Calculated properties

1. hafnium aluminum nitride Hf₂AlN₃ in Immm: HSE calculated electronic band gap 0.00 eV
2. Y-Ru-Al compound YRuAl₂ in Cmcm, in the unit cell of YCoAl₂: HSE12s density of electronic states g(E) within roughly 0.2 eV on either side of the Fermi level 0.542 states/eV per atom
3. Ga₆P₃NSb₂ in Cm: r2SCAN+SOC (remark: doubtful: it includes the strain energy of another functional's geometry) enthalpy of formation -0.25 eV per atom
4. ordered Mg₀.₅Hg₀.₅SnAs₁.₅P₀.₅ in P1: HISS V/N 26.8 A^3/atom
5. NaSrCaInBr₆ in R3: HSE03+SOC elastic tensor component C33 25.15 GPa, elastic tensor component C44 8.76 GPa, Poisson's ratio from the Hill-averaged bulk and shear moduli 0.346, polycrystalline longitudinal sound velocity 2.860 km/s, polycrystalline transverse sound velocity 1.387 km/s, Debye temperature ΘD from the average sound velocity 140.9 K
6. Sr-Zr-Pt compound SrZr₂Pt₂ in I4/mmm: PET-OMat-S (machine-learned potential) V/N 24.2 A^3/atom
7. Ti-Zn compound TiZn in P4/nmm: rMS-RPBEl (remark: doubtful) density of electronic states g(E) within roughly 0.2 eV on either side of the Fermi level 0.852 states/eV per atom, average vF 2.675 10⁵ m/s
8. Hg₃SSe₂ in P3m1, -1.6% uniaxial strain parallel to [112̄0]: PBE0 (remark: doubtful: the k-mesh, or the interpolation on it, may be too coarse) calculated electronic band gap 0.46 eV
9. gallium aluminum oxide GaAlO₃ in R3m, at 0.5 GPa: r2SCAN+D3(BJ) (remark: doubtful: it relaxed to a cell whose proportions differ from the given one's by over 8%; without LO-TO splitting) highest phonon wavenumber at q = 0 (without LO–TO splitting) 789 cm-1
10. BaAg2AuZn in I4mm: PET-MAD-S 1.6 (machine-learned potential) (remark: without LO-TO splitting) highest phonon wavenumber at q = 0 (without LO–TO splitting) 172 cm-1
11. rocksalt sodium fluoride: PBEsol+D3(BJ) V/N 11.8 A^3/atom; vs observed: volume 12.49 Å³/atom (341 K, diffraction)
12. ordered Mg₀.₂Zn₀.₈S₀.₂Se₀.₈ in R3m, at 4.5 GPa: DFT-LDA V/N 20.6 A^3/atom
13. AsSeCl in P3m1, biaxially strained by +1.5% in the (0001) plane: HSE06+D3 calculated electronic band gap 1.68 eV
14. SrAl₂S₄ (strontium thioaluminate) in I422: mTASK me* 0.57 m_e
15. ordered AlP₀.₇₅As₀.₂₅ in R3̄m: r²SCAN calculated electronic band gap 0.00 eV
16. hafnium gallium oxide Hf₂GaO in Cm: r²SCAN lattice parameter a 5.355 Å, cell length b 3.092 Å, c-axis lattice parameter 7.608 Å, mass density 12.01 g/cm^3, average nearest-neighbor distance ⟨dNN⟩ 2.444 Å, Hf–neighbour distance averaged over the 3 closest atoms 2.312 Å
17. CoCuPd8 in Cmmm: EAM (force field) (remark: without LO-TO splitting) highest phonon wavenumber at q = 0 (without LO–TO splitting) 232 cm-1
18. La-Pd-Al compound LaPd₄Al₃ in R3̄m: optB88-vdW density of electronic states g(E) within roughly 0.2 eV on either side of the Fermi level 0.532 states/eV per atom
19. Hf-Pd-Ag compound Hf₂PdAg in P4/mmm: HSE frequency of the lowest Γ-point optical mode (negative values denote imaginary frequencies) 34.33 cm-1
20. B₇NAs₆ in R3: HSE calculated minimum direct band gap 3.253 eV
21. CsLiSe in P4/nmm: rSCAN V/N 29.3 A^3/atom
22. Ba-Sr-Au-Ag compound BaSrAuAg in F4̄3m: WC frequency of the lowest Γ-point optical mode (negative values denote imaginary frequencies) 58.84 cm-1
23. ordered K₀.₅Na₀.₅InI₂ in P2/m: PET-OMAD-S (machine-learned potential) V/N 39.1 A^3/atom
24. GaBNAs in P-6m2, -0.5% biaxial strain in the (0001) plane: PBEsol on HSE06 bands + spin-orbit coupling electron mobility averaged over all directions at 300 K 1464 cm2/V·s, electron mobility at 300 K averaged over directions in the strained plane 2089 cm2/V·s, μe at 300 K (⊥ strained plane) 214.8 cm2/V·s, μp at 300 K (isotropic average) 688.1 cm2/V·s, mean mobility of holes parallel to the strained plane at 300 K 989.0 cm2/V·s, component of the hole mobility tensor normal to the strained plane at 300 K 86.24 cm2/V·s